Within PBE+D3(BJ), HfTaSSe₃ [P3m1] (on the lattice of HfVSSe3) is found to have a density of states within about 0.4 eV of the Fermi level of 0.338 states/eV per atom.
Co5SbO12 [C2/m] (+2.25% shear strain between [010] and [001]) was studied in PBE+D3(BJ), where its density of states within about 0.4 eV of the Fermi level equals 0.619 states/eV per atom, its spin polarisation near the Fermi level equals -68.59 %, its largest spin moment on one atom equals 0.678 μB, its energy relative to the unstrained cell equals 0.217 meV/atom and its shear stress equals 0.285 GPa.
Within DFT-PBE, ZrNi₇Si₈ [Cmmm] is found to have a density of states within about 0.4 eV of the Fermi level of 0.442 states/eV per atom.
SnSi₅Ge₅C [Pm] (+2% uniaxial strain along [100]) was studied in RPBE, where its density of states within about 0.4 eV of the Fermi level equals 0.114 states/eV per atom.
Pd3Ni4 [R3m] (no spin) was studied in DFT-PBEsol (remark: doubtful), where its density of states within about 0.4 eV of the Fermi level equals 1.948 states/eV per atom.
CrNbSe₂O₁₀ [P4] (on the lattice of CrNbS2O10) was studied in DFT-PBE, where its density of states within about 0.4 eV of the Fermi level equals 0.202 states/eV per atom, its spin polarisation near the Fermi level equals 23.47 % and its largest spin moment on one atom equals 1.961 μB.
Within DFT-PBE, ScB₅P₆ [Amm2] is found to have a density of states within about 0.4 eV of the Fermi level of 0.207 states/eV per atom.
Within DFT-r2SCAN, GeGa₄Te₇ [P3̄m1] is found to have a density of states within about 0.4 eV of the Fermi level of 0.394 states/eV per atom.
Within DFT-PBEsol, Li₄Fe₄As₃Bi [P4mm] (-2.4% uniaxial strain along [001]) is found to have a density of states within about 0.4 eV of the Fermi level of 0.647 states/eV per atom, a spin polarisation near the Fermi level of -28.27 % and a largest spin moment on one atom of 0.356 μB.
Nb₂W₂Se₅Te₃ [P3m1] (+1% biaxial strain in the (0001) plane) was studied in rev-vdW-DF2, where its density of states within about 0.4 eV of the Fermi level equals 0.421 states/eV per atom, its energy relative to the unstrained cell equals 2.251 meV/atom and its mean in-plane stress, positive in tension equals 1.718 GPa.
Cu6SbAsS8 [Pm] (+1.2% biaxial strain in the (100) plane) was studied in DFT (LDA), where its density of states within about 0.4 eV of the Fermi level equals 0.364 states/eV per atom.
Within r2SCAN+D3(BJ)-ATM, Ta₅W₂C₇ [R3̄m] is found to have a density of states within about 0.4 eV of the Fermi level of 0.343 states/eV per atom.
LuBi₂ [Cmce] was studied in DFT-PBEsol, where its density of states within about 0.4 eV of the Fermi level equals 0.409 states/eV per atom.
TiNbVN₃ [P6̄m2] (P-6m2 order with 0% unlike pairs) was studied in PW91, where its density of states within about 0.4 eV of the Fermi level equals 0.447 states/eV per atom.
SiSe2 [Pa-3] was studied in DFT-PBEsol, where its density of states within about 0.4 eV of the Fermi level equals 0.408 states/eV per atom.
VMo₃Te₂S₆ [Pm] (-0.8% uniaxial strain along [100]) was studied in r2SCAN+D3(BJ), where its density of states within about 0.4 eV of the Fermi level equals 0.344 states/eV per atom, its energy relative to the unstrained cell equals 0.677 meV/atom and its uniaxial stress, positive in tension equals -1.361 GPa.
Within DFT-PBE, AgAuNi2In8 [P422] (remark: doubtful) is found to have a density of states within about 0.4 eV of the Fermi level of 0.442 states/eV per atom.
potassium cobalt fluoride (KCoF₃) [P4/mmm] (at 4.5 GPa) was studied in DFT-PBEsol, where its density of states within about 0.4 eV of the Fermi level equals 0.674 states/eV per atom and its largest spin moment on one atom equals 2.573 μB. When KCoF3 (P4/mmm) at ambient pressure is measured, the ordered moment is 3.33 μB (powder, for Co, neutron diffraction).
Within DFT-PBEsol, Cd₆S₃Se₂Te [P4/mmm] (remark: doubtful) is found to have a density of states within about 0.4 eV of the Fermi level of 0.161 states/eV per atom.
spinel V₃O₄ (on the lattice of Fe3O4) was studied in optB86b-vdW, where its density of states within about 0.4 eV of the Fermi level equals 0.806 states/eV per atom, its spin polarisation near the Fermi level equals 22.98 % and its largest spin moment on one atom equals 1.642 μB.
Within vdW-DF-C09, Sn₃PbGe₄Si₄ [Cm] (+0.5% uniaxial strain along [010]) is found to have a density of states within about 0.4 eV of the Fermi level of 0.058 states/eV per atom.
Within DFT-PBE, Mg₅Co₉P₇ [P6̄] (-1% uniaxial strain along [0001]) is found to have a density of states within about 0.4 eV of the Fermi level of 0.676 states/eV per atom, an energy relative to the unstrained cell of 0.543 meV/atom and a uniaxial stress, positive in tension of -1.580 GPa.
Within GFN1-xTB (tight binding), NbMo₃S₄Se₄ [P3m1] (+4.5% biaxial strain in the (0001) plane) (remark: doubtful: it relaxed to a cell whose proportions differ from the given one's by over 8%) is found to have a density of states within about 0.4 eV of the Fermi level of 0.329 states/eV per atom, an energy relative to the unstrained cell of 34.00 meV/atom and a mean in-plane stress, positive in tension of 6.082 GPa.
platinum digermanide (PtGe₂) [Cmce] was studied in DFT-PBEsol, where its density of states within about 0.4 eV of the Fermi level equals 0.313 states/eV per atom.